compound	symmetry	case	method	remark	result	measured
TiMo7	C2/m	-3% uniaxial strain along [001]	PET-OMAD-S (machine-learned potential)	-	total energy per atom referenced to zero strain 8.770 meV per atom; axial stress under uniaxial loading (tensile positive) -6.600 GPa	-
PtAl	#221	in the NiAl lattice	AM05	-	mean density of states in a window of roughly ±0.2 eV centred on EF 0.305 states/eV per atom	-
CdIn2SnO6	#187	-	DFT-PBEsol	-	mean atomic volume 13.8 Å3/atom	-
Pb2TiSnO6	#225	-2% uniaxial deformation along [110]	DFT-PBE	-	total energy per atom referenced to zero strain 2.710 meV per atom; axial stress under uniaxial loading (tensile positive) -3.509 GPa	-
wurtzite ZnTe	P63mc	-	MACE-MPA-0 (machine-learned potential)	-	Hill-averaged shear modulus GH 20.79 GPa; VRH-averaged elastic modulus E 54.32 GPa; stiffness matrix element C11 76.68 GPa; stiffness matrix element C12 36.89 GPa; stiffness matrix element C13 26.41 GPa; stiffness matrix element C33 88.12 GPa	ZnTe (F-43m): shear modulus 23.4 GPa, Young's modulus 61.3 GPa (bulk sample, nanoindentation)
WMoO6	#225	(001) plane strained biaxially by +2.4%	DFT-PBEsol	doubtful: the gap is so narrow that the bands may be crossed or inverted	calculated band-gap energy 0.08 eV	-
Ti2Sn2TeS3Se4	-	two-dimensional crystal	DFT-PBE	-	mean density of states in a window of roughly ±0.2 eV centred on EF 0.223 states/eV per atom	-
CaAl2ZrO6	R32	-	DFT-PBE	-	mass density 4.596 g cm⁻³; average nearest-neighbor distance 1.954 angstrom; unit-cell parameter a 5.260 angstrom; cell parameter along the c axis 12.72 angstrom; average distance from the Ca site to its 3 nearest neighbors 2.246 angstrom	-
AgCu2Ga	#216	-	MACE-MPA-0 (machine-learned potential)	without LO-TO splitting	highest Γ-point phonon frequency 173 cm⁻¹	-
Ru2NbVN4	#8	(001)-plane biaxial strain: +2.4%, cell clamped out of plane	DFT-PBE	-	mean density of states in a window of roughly ±0.2 eV centred on EF 0.571 states/eV per atom; total energy per atom referenced to zero strain 21.28 meV per atom; mean in-plane stress σ∥ (positive = tensile) 13.07 GPa	-
WV3O8	#65	-	DFT-PBEsol	-	heat of formation -2.36 eV atom⁻¹	-
In2Ga3N5	#160	-	DFT (LDA)	-	electron effective mass 0.07 mₑ	-
cubic rubidium calcium fluoride	-	-	DFT (LDA)	-	lowest zone-centre optic mode frequency (negative when imaginary) 56.83 cm⁻¹	-
HfZr4CN4	#44	-	DFT-PBEsol	-	unit-cell parameter a 3.230 angstrom; lattice parameter b 4.563 angstrom; cell parameter along the c axis 16.16 angstrom; mass density 8.528 g cm⁻³; average nearest-neighbor distance 2.266 angstrom	-
Ta3TiC4	Pmmm	+3% uniaxial strain along [010], other dimensions held	PW91	doubtful: the k-mesh, or the interpolation on it, may be too coarse	mean density of states in a window of roughly ±0.2 eV centred on EF 0.343 states/eV per atom	-
Mo3CrN4	#12	+1.5% uniaxial deformation along [0001]	r²SCAN+rVV10	-	mean density of states in a window of roughly ±0.4 eV centred on EF 0.425 states/eV per atom; max. atomic spin moment ms 2.025 Bohr magnetons	-
CrPtS4	#10	(100)-plane biaxial strain: +3%, cell clamped out of plane	DFT-HSE06	-	calculated band-gap energy 0.00 eV	-
Th2Sn3Bi3	#166	+1.5% uniaxial deformation along [0001]	DFT-r2SCAN	-	total energy per atom referenced to zero strain 1.361 meV per atom; axial stress under uniaxial loading (tensile positive) 0.896 GPa	-
Mn3CoNi8	#123	+3.38% shear deformation between [001] and [100]	MEAM (force field)	-	total energy per atom referenced to zero strain 3.716 meV per atom; shear component of the stress tensor 3.128 GPa	-
In2GaPSb2	#44	-	PBE+D3	doubtful: it includes the strain energy of another functional's geometry	heat of formation -0.13 eV atom⁻¹	-
InGa2PAs2	#44	(001) plane strained biaxially by -1%	DFT-PBEsol	-	longest Ga bond length in the first coordination shell 2.453 angstrom; strain along the (001) plane normal 0.955 %	-
K2NiF4-type strontium orthostannate	#139	(001) plane strained biaxially by -1%	DFT-r2SCAN	-	electron effective mass 0.36 mₑ	-
KWN2F	#123	-	DFT-r2SCAN	-	mass density 6.800 g cm⁻³; average nearest-neighbor distance 2.163 angstrom; unit-cell parameter a 3.937 angstrom; cell parameter along the c axis 4.254 angstrom; average distance from the K site to its 12 nearest neighbors 2.860 angstrom	-
cotunnite (PbCl2)	Pnma	+1.5% biaxial strain in the (001) plane	DFT-r2SCAN	-	calculated band-gap energy 4.26 eV	PbCl2 (Pnma): band gap 4.86 eV (probably a direct gap, at an unstated temperature, from optical spectra, on microcrystals embedded in NaCl)